L12 AgPt3 (Pm-3m, No. 221) by rVV10 -> electronic DOS in a window of about ±0.2 eV centered on the Fermi energy 0.983 states/eV per atom
HfSiC2 (R3m, No. 160) by PBE (remark: doubtful) -> directional harmonic mean hole mass ⟨1/mh*⟩⁻¹ 1.348 m0
AlGaO3 (R3c, No. 161), (10-10)-plane biaxial strain: +1.5% by PBE0@PBE -> computed band-gap energy 6.2 eV [measured: AlGaO3 (alloy, R-3c): band gap = 6.45 eV (film, XPS energy-loss onset)]
tetragonal Ru2Si3 by PET-MAD-S 1.6 (machine-learned potential) -> atomic volume 14 Å³ per atom [measured: volume = 13.47 Å³/atom (diffraction)]
Al3Ta (I4/mmm, No. 139) by PBEsol -> enthalpy of formation -0.2 eV atom⁻¹
NaLi2F3 (Immm), at 4.5 GPa by PBEsol (remark: without LO-TO splitting) -> ω_max(Γ) 466 cm^-1
Sn (P63/mmc, No. 194) by PBEsol -> atomic volume 35 Å³ per atom [measured: Sn (I41/amd): volume = 27.05 Å³/atom (diffraction)]
ordered SnS0.25Se0.25Te0.5 (Pmm2, No. 25) by PET-MAD-S 1.6 (machine-learned potential) -> atomic volume 30 Å³ per atom
Pd2Ge (P63/mmc, No. 194), pressure: 15 GPa by PBEsol -> electronic DOS in a window of about ±0.2 eV centered on the Fermi energy 0.447 states/eV per atom
NbBiPb2O6 (Pmm2, No. 25) by MACE-MPA-0 (machine-learned potential) -> atomic volume 18 Å³ per atom
WN (P63mc), started as wurtzite by r²SCAN (remark: doubtful: it includes the strain energy of another functional's geometry) -> total-energy difference E − E_P63mc 180.2 meV/atom
AlBAs2 (Pmma, No. 51) by LDA (remark: doubtful) -> electronic DOS in a window of about ±0.2 eV centered on the Fermi energy 0.052 states/eV per atom